{"compound": "Nb2MoSi2", "space_group": "P4/mbm", "method": "r2SCAN", "lattice constant a [Å]": 6.587, "lattice constant c [Å]": 3.531}
{"compound": "NaTaOCl4", "system": "neutral Va_Na defect in a sheet, 28-atom supercell", "method": "PBEsol", "remark": "doubtful: the moment doesn't fit the electron count, so bands are partly filled on this k-mesh", "net spin moment of the cell [μB]": 0.535, "largest spin moment on one atom [μB]": 0.034}
{"compound": "Ba2PbSc4O9", "space_group": "R-3m, #166", "method": "HSE06", "energy of formation [eV/atom]": -3.1}
{"compound": "La2AlSi(010)", "space_group": "Pmc2_1, #26", "system": "t_film = 6.1 Å", "method": "rev-vdW-DF2", "density of states within about 0.2 eV of the Fermi level [states/eV per atom]": 1.216}
{"compound": "RaI4", "space_group": "P-1, #2", "method": "HSE06", "remark": "doubtful: it includes the strain energy of another functional's geometry", "energy of formation [eV/atom]": -1.3}
{"compound": "SrPt3", "space_group": "R-3m, #166", "method": "PBEsol", "density of states within about 0.4 eV of the Fermi level [states/eV per atom]": 0.577}
{"compound": "LiSbO3(11-20)", "space_group": "R-3c, #167", "system": "t_film = 10.4 Å", "method": "HISS", "calculated band gap [eV]": 3.7}
{"compound": "MgAl6HfN8", "space_group": "C2/m, #12", "system": "O_N defect (site 2 of 4), 1 out of 16", "method": "PBEsol", "remark": "doubtful", "substitution energy [eV]": -1.9}
{"compound": "SrSnS2(100)", "space_group": "P2_1/m, #11", "system": "t_film = 8.4 Å", "method": "optB86b-vdW", "ionization energy [eV]": 4.6}
{"compound": "Hf5SnSb2", "space_group": "C2/c, #15", "system": "Ge_Sn defect, 1 out of 4", "method": "HSE06", "density of states within about 0.4 eV of the Fermi level [states/eV per atom]": 0.522}
{"compound": "Mg5Pt3", "space_group": "I4/mcm, #140", "method": "HSE12s", "density of states within about 0.4 eV of the Fermi level [states/eV per atom]": 0.313}
{"compound": "UPtAl", "space_group": "P-62m, #189", "system": "neutral Va_Pt defect (next to 6 Al and 3 U), vs. pure elements, 27 atoms/cell", "method": "HSE06", "remark": "doubtful: it includes the strain energy of another functional's geometry", "defect formation energy [eV]": 4.8}
{"compound": "Ag3Au3Sn4Sb4", "space_group": "P-1, #2", "method": "r2SCAN", "volume [Å³/atom]": 25}
{"compound": "ZnSiO3 ilmenite", "system": "Na_Zn defect, 1 out of 8", "method": "AM05", "remark": "doubtful: it includes the strain energy of another functional's geometry", "substitution energy [eV]": 1.5}
{"compound": "HfPtGa6", "space_group": "R-3m, #166", "system": "neutral Va_Pt defect, vs. pure elements, 32 atoms/cell", "method": "PBEsol", "defect formation energy [eV]": 1.9}
{"compound": "YAu2Al2", "space_group": "I4/mmm, #139", "method": "HSE06", "density of states within about 0.2 eV of the Fermi level [states/eV per atom]": 0.397}
{"compound": "ordered Zr2GaSe1.5S2.5", "space_group": "Cm, #8", "method": "r2SCAN", "remark": "doubtful: it includes the strain energy of another functional's geometry", "energy of formation [eV/atom]": -1.4}
{"compound": "TaCu3Zn2", "space_group": "P4/mmm, #123", "system": "Ti_Ta defect, 1 out of 4", "method": "PBEsol", "density of states within about 0.4 eV of the Fermi level [states/eV per atom]": 0.449}
{"compound": "MgInAl", "space_group": "I4mm", "method": "r2SCAN", "density of states within about 0.4 eV of the Fermi level [states/eV per atom]": 0.423}
{"compound": "ordered In0.75Ga0.25P0.5As0.5", "space_group": "Fmm2, #42", "system": "neutral As_P defect, 32-atom supercell", "method": "PBEsol", "calculated gap between filled and empty levels [eV]": 0.190}
{"compound": "BeZn5S3Se3", "space_group": "Cm, #8", "system": "neutral Be_i defect, 36-atom supercell", "method": "r2SCANh", "calculated widest gap near the Fermi level [eV]": 2.062, "calculated gap between filled and empty levels [eV]": 2.062}
{"compound": "ordered Ba0.5Sr0.5Hf0.5Zr0.5O3", "space_group": "F-43m, #216", "method": "PBEsol", "highest zone-centre vibration of the computed cell [cm⁻¹]": 835.6}
{"compound": "perovskite CdSnO3(100)", "system": "t_film = 5.6 Å", "method": "HSE06", "calculated smallest direct gap [eV]": 2.505, "lab value": "bulk CdSnO3 (Pnma): optical gap = 3.0 eV (at an unstated temperature)"}
{"compound": "ZrTi4Ir", "space_group": "C2/m", "system": "(010) surface, 6.7 Å film", "method": "SG4", "remark": "doubtful: it includes the strain energy of another functional's geometry", "surface energy [J/m2]": 2.1}